Crystal	Space group	Case	Functional	Result	experiment
PbRh3B	Pm-3m, cubic	compare: mixture	PBE against the same mixture	PBE energy relative to the mixture of competing phases 39 meV/atom	-
NaKPo2	P63/mmc, hexagonal	-	HSE06	theoretical band gap 0.45 eV	-
ZnBaCl4	Pnna, orthorhombic	-	a hybrid's calculation of manganese's light (HSE06 ΔSCF on r2SCAN+U's structure, scaled to measurement)	luminescence energy of divalent manganese 2.24 eV	-
ScYS3	Pnma, orthorhombic	-	r2SCAN	heat of formation -2.30 eV atom⁻¹	-
ZnO	P63mc, hexagonal	-	r2SCAN	heat of formation -1.63 eV atom⁻¹	ZnO (wurtzite, P63mc): formation enthalpy = -83.17 kcal/mol, or -1.803 eV/atom
Ag2La	Imma, orthorhombic	(1 2 1)-oriented surface	r2SCAN+rVV10	surface energy per unit area 1.05 J m⁻²	-
Pt3In/Re/Ir(111) at +2% strain, 50 °C	-	-	RPBE	centre of gravity of the d band -2.67 eV; E_exch with layer 2 (minimum) 1.55 eV; adsorption energy (ΔE_ads) for CO -0.767 eV	-
Si: the Si(001) surface with 1 F added and 3 Si removed, structure cd9e57	-	-	r2SCAN	E − E_initial -0.93 eV	-